{"compound": "the gas-phase dissociative electron attachment e⁻ + InMe3(SMe2) → InMe2(SMe2)⁻ (as loosely held pieces) + CH3", "method": "ωB97M-V//ωB97X-D3(BJ)", "remark": "not checked against measurements", "thermochemical threshold at 0 K [eV]": 1.80}
{"compound": "clean W(110)", "system": "ordered monolayer of the carboxylic acid C12H24O3 (R-COOH → RCOO* + ½ H2, R = 11-hydroxyundecyl), surface density 4.04 molecules per nm², 2 in each cell", "method": "r²SCAN+rVV10 on rev-vdW-DF2 geometries", "remark": "not checked against measurements", "monolayer formation energy per molecule from the uncoated substrate and the vapor (negative values favorable) [eV]": -3.21, "work function of the surface without the monolayer [eV]": 5.01}
{"compound": "clean Cu(111)", "system": "ordered monolayer of the thiol C11H24S (R-SH → RS* + ½ H2, R = undecyl), surface density 5.21 molecules per nm², 2 in each cell", "method": "r²SCAN+rVV10 on rev-vdW-DF2 geometries", "remark": "not checked against measurements; without the metal adatoms that real thiolates bind", "monolayer formation energy per molecule from the uncoated substrate and the vapor (negative values favorable) [eV]": -2.23}
{"compound": "single K atom on freestanding pristine monolayer 1H-WS2", "system": "adsorbed state, relaxed", "method": "r²SCAN+rVV10", "Bader partial charge of potassium [e]": 0.90, "shortest K-S distance [Å]": 3.10}
{"compound": "the reaction Ru(dmbd)(CO)3* → Ru(CO)3* + dmbd* on Ru(0001) precovered with 7.5 H per nm²", "system": "1.59 nm² cell, dmbd: 2,3-dimethylbutadiene", "method": "r²SCAN+rVV10//rev-vdW-DF2", "remark": "the same calculation in rev-vdW-DF2 missed its lab check on clean surfaces' barriers; DFT didn't follow the whole path", "transition-state energy referenced to the vapour-phase reactant [eV]": -2.68}
{"compound": "LaNiSb", "space_group": "P63/mmc", "method": "DFT-r2SCAN", "a [Å]": 4.396, "c-axis length [Å]": 8.543, "measured": "a = 4.406, c = 8.396 Å (X-ray powder diffraction)"}
{"compound": "the reaction SiH4* → SiH3* + H* on Mo(110) precovered with 10.7 F per nm²", "system": "1.12 nm² cell", "method": "rev-vdW-DF2", "remark": "not checked against measurements; the layer rearranges into a higher form than its reference, and a lower one may exist; an adsorbed state may be short-lived; it may split as it lands; the layer has a lower arrangement that the search missed", "surface reaction energy ΔE, each adsorbate in its own cell [eV]": -1.03}
{"compound": "ZrCl4 at the mono-Cl-terminated Si(111) surface, one Cl per topmost Si", "system": "associative (non-dissociative) adsorption at 0.87 nm⁻²", "method": "HSE06-D3//r²SCAN+rVV10", "remark": "not checked against measurements", "adsorbate binding energy E_b (more negative = stronger binding) [eV]": -0.46}
{"compound": "β-Si3N4(0001) (6.0 NH2/nm², 6.0 NH/nm²)", "system": "surface N atom (bonded to 2 H, and to Mo of the adsorbate; donating 2 H bonds to N; 1.0 Å above the adsorbate-free surface's top heavy atom) beside reacted MoF6 (split into F5H2MoN (with NH2 from the slab, with no bond to the surface) and F (on Si)), at a coverage of 0.67/nm²", "method": "PBEsol ΔSCF on r²SCAN+rVV10 geometries", "remark": "its lab check passed, but had no case like this; other products may be lower; less sure, as electrons probably drifted into a level that the hole pulls down", "N 1s binding energy (referenced to the vacuum level of the adsorbate-free surface, calibrated to one measured line) [eV]": 402.00, "N 1s binding energy shift relative to the substrate peak [eV]": 1.45}
{"compound": "interstitial H in amorphous In-Ga-Zn oxide (In:Ga:Zn = 1:1:2)", "method": "DFT-HSE06", "remark": "a learned potential made the glass; probably too shallow; leaves out levels buried in the valence band", "site-to-site standard deviation of the filled Kohn-Sham H level, q = -1 [eV]": 0.22}
{"compound": "an isolated pair of neutral Ca and Rh atoms", "system": "lowest electronic state found, the interaction energy over the bare nuclei's repulsion", "method": "scalar-relativistic r²SCAN", "remark": "not checked against measurements", "screening function at an interatomic distance of 0.6 Å": 0.0418, "screening function at an interatomic distance of 0.7 Å": 0.0285, "screening function at an interatomic distance of 0.8 Å": 0.0188, "screening function at an interatomic distance of 0.9 Å": 0.0124, "screening function at an interatomic distance of 1 Å": 0.00833, "screening function at an interatomic distance of 1.1 Å": 0.00558}
{"compound": "reaction CHNC(CH3)NC* + O* → CNC(CH3)NC* + OH* on the Rh(111) surface", "method": "optB88-vdW//rev-vdW-DF2", "remark": "not checked against measurements", "surface reaction energy ΔE, each adsorbate in its own cell [eV]": -0.03}
{"compound": "OH-terminated a-SiO2, 4.1 OH/nm²", "system": "etch step (*O)3Si(OH) + HF(g) + HF(g) → (*O)2SiF(OH) + *OH + HF(g) (HF breaking the Si-O back bond, with a second HF as the proton's relay), at one SiO₄ unit with initial-state Si–O distances of 1.60, 1.63, 1.64 and 1.64 Å, lateral cell area 1.45 nm²", "method": "rev-vdW-DF2//r²SCAN+rVV10", "remark": "not checked against measurements; one patch of a glass that a learned potential made; one site of one small amorphous model; the surface is metastable, as it has a lower form", "E_ads of both molecules together before reaction (negative if bound) [eV]": -0.92, "net reaction energy including product desorption, relative to the separated reactants [eV]": -0.92, "minimum ΔE_rxn over the sites sampled (separated reactants → separated products) [eV]": -1.55, "reaction energy from the separated reactants to the adsorbed products, before desorption [eV]": -1.13}
{"compound": "BCl3 adsorbed on bare Co(0001)", "system": "coverage 1.19 per nm², intact", "method": "vdW-DF2", "remark": "at best metastable, as a reacted form is lower in r2SCAN+rVV10", "minimum Cl-Co distance between adsorbate Cl and surface Co [Å]": 2.53}
{"compound": "InGaZnO4 (amorphous)", "system": "O atom (bonded to 2 In and 1 Ga; to 3 In and 1 Ga without the defect; 3.90 Å from the defect) at interstitial H (charge +1; as a hydroxyl; nearest metals Ga at 2.4 Å, Ga at 2.5 Å, In at 2.5 Å, In at 2.6 Å and Zn at 3.3 Å)", "method": "DFT-r2SCAN", "remark": "not checked against measurements; a learned potential made the glass; without the cell's charged background, about 0.2 eV higher per unit of positive charge; with the core hole its sign may differ", "O 1s BE shift (initial state only) vs. mean O BE of the defect-free film [eV]": 0.46, "initial-state ΔBE(O 1s) vs. the same atom without the defect [eV]": 0.00}
{"compound": "Pt(111) with a single adatom", "system": "added Pt atom (originally bonded to 3 Pt), 1.67 nm² surface cell", "method": "r²SCAN+rVV10", "remark": "r2SCAN+rVV10's magnetism here may be an artefact", "Bader charge of the Pt atom [e]": -0.01, "minimum bond length of the Pt atom to the surface [Å]": 2.53}